r²SCAN run on Sr2TiN2F2 (I4/mmm, no. 139), at p = 10 GPa finished: hole mass (harmonic mean over directions) = 0.848 m_e
GGA-PBE run on cubic SrRuO3 (Pm-3m), at 12 GPa (remark: not the ground state) finished: density of states within about 0.2 eV of the Fermi level = 0.479 states/eV per atom, spin polarisation near the Fermi level = 0.29 %, largest spin moment on one atom = 0.895 μB; vs experiment: SrRuO3 (Pnma) at ambient pressure: ordered moment = 1.4 μB (for Ru, neutron powder diffraction)
PET-MAD-S 1.6+D3(BJ) (machine-learned potential) run on Al3PAsSb (Cm, no. 8) finished: shear modulus (Hill average) = 36.94 GPa, Young's modulus (Hill average) = 93.40 GPa
PBE+D3(BJ) run on Cd2Zn2S3Se (P3m1) finished: hole mass (harmonic mean over directions) = 0.342 m_e
GGA-PBE run on barium iron tantalate (P4/mmm, no. 123) (remark: not the ground state) finished: density of states within about 0.2 eV of the Fermi level = 0.233 states/eV per atom, spin polarisation near the Fermi level = -57.90 %, largest spin moment on one atom = 3.576 μB
GGA-PBEsol run on PtCoNi2Si4 (Pm) finished: calculated band gap = 0.0 eV
MACE-MPA-0 (machine-learned potential) run on beta-tin(IV) nitride (P6_3/m, no. 176), P63 before optimization finished: energy of formation = 0.2 eV/atom
GGA-PBE run on InAl2As3 (I-4m2, no. 119) finished: calculated smallest direct gap = 1.069 eV
GGA-PBEsol run on 4H-silicon carbide, uniaxial [11-20] strain of -2% (remark: without LO-TO splitting) finished: top optical phonon = 917 cm-1; vs experiment: unstrained SiC (3C (zinc blende), F-43m): highest zone-centre phonon = 797.5 cm⁻¹ (292 K, FTIR reflectance)
PW91 run on SrNbO2S (P4/mmm) finished: density of states within about 0.2 eV of the Fermi level = 0.259 states/eV per atom
GGA-PBEsol run on Cu3Au-type HfRh3 finished: lowest optical phonon at the zone centre (negative if imaginary) = 137.0 cm⁻¹
vdW-DF2 run on MnLi3 (P4/mmm, no. 123) (remark: doubtful: it includes the strain energy of another functional's geometry) finished: energy of formation = 0.2 eV/atom
GGA-PBEsol run on Sr2TiN2I2 (I4/mmm, no. 139), at p = 10 GPa finished: volume = 19 Å³/atom
PET-OMat-S (machine-learned potential) run on Ni2HgSi (P4/mmm, no. 123), at p = 16 GPa finished: lowest optical phonon at the zone centre (negative if imaginary) = 92.12 cm⁻¹
r²SCAN+SOC run on HfIn3N4 (Pm-3m, no. 221), at the lattice parameters of HfTi3N4 finished: density of states within about 0.2 eV of the Fermi level = 0.211 states/eV per atom
GGA-PBEsol run on NaMgHBr2 (Pmmm, no. 47), at p = 1 GPa finished: volume = 20 Å³/atom
GW (G0W0 from PBE) run on rock-salt PbTe (Fm-3m), -1% biaxial strain in the (110) plane finished: calculated band gap = 1.0 eV; vs experiment: unstrained PbTe (Fm-3m): band gap = 0.3 eV (approximate)
vdW-DF-cx run on In4PAs2Sb (Amm2, no. 38) finished: calculated band gap = 0.0 eV
MACE-MPA-0 (machine-learned potential) run on LaScAl2O6 (I-42m, no. 121) finished: volume = 10 Å³/atom
GGA-PBEsol run on Cd5HgS3Se3 (Cm, no. 8), (001) in-plane biaxial strain of +1% finished: hole mass (harmonic mean over directions) = 0.157 m_e, energy relative to the unstrained cell = 0.899 meV/atom, mean in-plane stress, positive in tension = 0.624 GPa
GGA-PBEsol run on La2Zr2O7 (Fd-3m), +0.5% uniaxial strain along [111] finished: energy relative to the unstrained cell = 0.215 meV/atom, uniaxial stress, positive in tension = 1.152 GPa
MACE-MPA-0 (machine-learned potential) run on V2TaNbO8 (C2/m) finished: volume = 12 Å³/atom
MACE-MPA-0 (machine-learned potential) run on ScCu4In3O8 (C2/m, no. 12) finished: volume = 14 Å³/atom
GGA-PBE run on TlAl2CAs (P4mm, no. 99) (remark: doubtful) finished: density of states within about 0.2 eV of the Fermi level = 0.088 states/eV per atom